O4TiZr in R-3m by PBEsol -> heat of formation -3.2 eV/atom [observed: O4TiZr (orthorhombic alpha-PbO2 type, disordered, Pbcn): formation enthalpy = -2015 kJ/mol, or -3.481 eV/atom (powder, 298 K, oxide-melt solution calorimetry with tabulated oxide enthalpies)]